First-principles data

Compound & Space group & System & experiment & Functional & Remark & Result \\
\hline
FeO$_6$Sr$_2$W & Fm$\bar{3}$m & no spin & - & hybrid DFT (HSE06) & - & theoretical energy gap 2.46 eV \\
Gd2CuO4 & I4/mmm & -2.4% uniaxial strain along [100], other dimensions held & - & DFT (PBEsol) & - & DOS near E$_F$ (about ±0.2 eV) 0.108 states/eV per atom; spin polarization near E$_F$ 11.61 %; highest spin moment of any atom 6.770 μ_B; energy difference ΔE with respect to the unstrained lattice 7.447 meV atom⁻¹; σ$_{uniaxial}$ (tensile > 0) -7.660 GPa \\
NZr$_4$ & Pm$\bar{3}$m & - & - & PET-OMat-S (machine-learned potential) & - & longitudinal sound speed in the polycrystalline material 5.561 km/s; transverse wave speed c$_T$ in a polycrystalline solid 2.937 km/s; Debye characteristic temperature from elastic data 366.4 K \\
α-Bi$_2$O$_3$ & - & +4.5% biaxial strain in the (001) plane & unstrained Bi2O3 (P21/c): volume 16.51 Å³/atom (diffraction) & DFT (r2SCAN) & - & average volume per atom 17.8 Å³/atom \\
CGeSiSn & I2$_1$2$_1$2$_1$ & +1% uniaxial strain along [010] & - & GW (G₀W₀@r2SCAN) & - & theoretical E$_g$ (direct) 1.286 eV \\
CsGeO6I & P312 & - & - & DFT (PBEsol) & - & shear modulus (VRH average) 26.88 GPa; Hill-averaged Young's modulus 69.81 GPa; C$_{11}$ 160.5 GPa; C$_{12}$ 70.69 GPa; C$_{13}$ 18.32 GPa; C$_{33}$ 63.26 GPa \\
FeMgSc$_2$ & P4/mmm & - & - & DFT (r2SCAN) & - & DOS near E$_F$ (about ±0.2 eV) 0.328 states/eV per atom; Poisson's ratio (Voigt–Reuss–Hill average) 0.242; longitudinal sound speed in the polycrystalline material 5.949 km/s; transverse wave speed c$_T$ in a polycrystalline solid 3.470 km/s; Debye characteristic temperature from elastic data 427.4 K \\
P$_2$TaTi$_3$ & I4mm & - & - & r2SCAN+SOC & - & E$_f$ -1.02 eV/atom \\
BaMgYTaO6 & F-43m & - & - & optB86b-vdW & - & theoretical energy gap 3.07 eV \\
GaNi$_3$ & I4/mmm & - & - & SOGGA11 & doubtful: the average over energy may be far from the value at the Fermi level itself, and can even change the other way & DOS near E$_F$ (about ±0.2 eV) 1.549 states/eV per atom \\
CrI$_6$Mn$_2$ & C2/m & - & - & DFT-LDA & - & highest spin moment of any atom 4.585 μ_B \\
ReZrSe$_{4}$ & Cmmm & at the lattice parameters of ReTiSe$_{4}$ & - & DFT (PBEsol) & - & DOS near E$_F$ (about ±0.2 eV) 0.686 states/eV per atom \\
PbCdSn2Te4 & P2/m & - & - & r2SCAN-L & - & E$_f$ -0.35 eV/atom \\
Se & C222$_1$ & -3% uniaxial strain along [010] & - & rev-vdW-DF2 & - & largest Se–ligand distance in the first coordination shell 2.516 Å; strain averaged over the two transverse directions 1.592 % \\
AlCu$_2$GaNi$_2$Ru$_2$ & P4mm & - & - & hybrid DFT (HSE06) & - & DOS near E$_F$ (about ±0.2 eV) 0.686 states/eV per atom \\
S$_4$VW & C2/m & - & - & rVV10 & - & D$_{calc}$ 5.574 g/cc; average nearest-neighbour interatomic distance 2.392 Å; lattice parameter a 24.68 Å; unit cell dimension b 3.220 Å; unit-cell edge length c 5.588 Å; β angle of the conventional unit cell 103.1 ° \\
Na$_2$ScTe$_4$Y & P2/m & - & - & DFT (PBEsol) & - & lattice parameter a 7.396 Å; unit cell dimension b 4.272 Å; unit-cell edge length c 7.848 Å; D$_{calc}$ 4.869 g/cc; average nearest-neighbour interatomic distance 3.017 Å; β angle of the conventional unit cell 108.3 ° \\
Ge$_2$SbScTe$_5$ & P3m1 & -1% biaxial strain in the (0001) plane & - & mBEEF & - & theoretical E$_g$ (direct) 0.464 eV \\
CaLa$_2$Zn$_6$ & P6/mmm & -0.75% uniaxial strain along [0001] & - & PET-OMat-S (machine-learned potential) & - & average volume per atom 22.7 Å³/atom \\
ordered Rb$_{0.4}$Na$_{0.6}$Br & C2/m & -0.5% uniaxial strain along [001] & - & PET-OMat-S+D3(BJ) (machine-learned potential) & - & average volume per atom 31.9 Å³/atom \\
Mo4V5CrCo2 & C2/m & - & - & DFT (r2SCAN) & - & E$_f$ 0.07 eV/atom \\
KTaSe2 & P63/mmc & - & - & DFT-LDA & - & hole eff. mass (directional harmonic avg.) 0.498 m0; shear modulus (VRH average) 46.90 GPa; Hill-averaged Young's modulus 115.8 GPa; C$_{11}$ 134.5 GPa; C$_{12}$ 43.07 GPa \\
AgBi$_2$CuO$_2$Se$_2$ & P$\bar{4}$m2 & - & - & TASK & - & m$_e$* 0.22 m0 \\
OSiTi$_3$ & Pm$\bar{3}$m & - & - & DFT (PBEsol) & - & Poisson's ratio (Voigt–Reuss–Hill average) 0.466; longitudinal sound speed in the polycrystalline material 6.421 km/s; transverse wave speed c$_T$ in a polycrystalline solid 1.616 km/s; Debye characteristic temperature from elastic data 233.5 K \\